First-principles data

Within DFT (r2SCAN), orthorhombic RhSbTe (Pmn2_1) is found to have a calculated band gap Eg of 0.0 eV.
Cs3RbAgI3 (R-3m) was studied in hybrid DFT (HSE06), where its calculated band gap Eg equals 2.3 eV.
Within DFT (r2SCAN), orthorhombic KNa3S4 (Pmm2) is found to have a calculated band gap Eg of 1.3 eV.
Within DD-RSH-CAM with spin-orbit coupling, CsTlTeS2 (Cc) is found to have a calculated band gap Eg of 2.2 eV.
monoclinic InGa2Se3 (C2/m) was studied in hybrid DFT (HSE06), where its calculated band gap Eg equals 1.9 eV.
Within DFT (r2SCAN), orthorhombic SrMg2Se3 (Cmc2_1) is found to have a calculated band gap Eg of 3.0 eV.
Within DFT (r2SCAN), hexagonal MoAu2 (P6/mmm) is found to have a calculated band gap Eg of 0.0 eV.
Within hybrid DFT (HSE06), triclinic SiClF2 (P-1) is found to have a calculated band gap Eg of 2.7 eV.
Within optB86b-vdW, AlGeSe (R-3m) is found to have a calculated band gap Eg of 0.6 eV.
monoclinic Ca4GeN4 (P2_1/c) was studied in hybrid DFT (HSE06), where its calculated band gap Eg equals 2.5 eV.
Within HSE06 with spin-orbit coupling, Ge2TeSe (R3m) is found to have a calculated band gap Eg of 0.4 eV.
Within DFT (r2SCAN), ZnBe2S3 (Cc) is found to have a calculated band gap Eg of 3.5 eV.
Within hybrid DFT (HSE06), tetragonal Yb4Sb2S (I-42d) is found to have a calculated band gap Eg of 1.0 eV.
NASICON-type NaTi2(AsO4)3 was studied in hybrid DFT (HSE06), where its calculated band gap Eg equals 4.3 eV.
Experiment gives AgSCN (C2/c) a band gap of 3.4 eV (powder, nanostructure, diffuse reflectance). monoclinic silver thiocyanate (C2/m) was studied in hybrid DFT (HSE06), where its calculated band gap Eg equals 3.2 eV.
Li2CN2 (I4/mmm) was studied in hybrid DFT (HSE06), where its calculated band gap Eg equals 4.9 eV.
orthorhombic AgAuS (Pbcm) was studied in hybrid DFT (HSE06), where its calculated band gap Eg equals 1.3 eV.
Within hybrid DFT (HSE06), monoclinic RbCuPdSe5 (P2_1/m) is found to have a calculated band gap Eg of 1.8 eV.
Within r²SCAN+rVV10, orthorhombic PbLa2S4 (P222_1) is found to have a calculated band gap Eg of 2.1 eV.
GaGe2P (R3m) was studied in hybrid DFT (HSE06), where its calculated band gap Eg equals 1.2 eV.
tetragonal Tl2Po2O5 (I-4m2) was studied in hybrid DFT (HSE06), where its calculated band gap Eg equals 1.0 eV.
tetragonal SrBrCl (P4/nmm) was studied in hybrid DFT (HSE06), where its calculated band gap Eg equals 5.6 eV.
hexagonal CaIn2N2 (P6_3/mmc) was studied in DD-r²SCANH with spin-orbit coupling, where its calculated band gap Eg equals 1.5 eV.
rhombohedral thallium bismuth selenide (R-3m) was studied in hybrid DFT (HSE06), where its calculated band gap Eg equals 0.6 eV.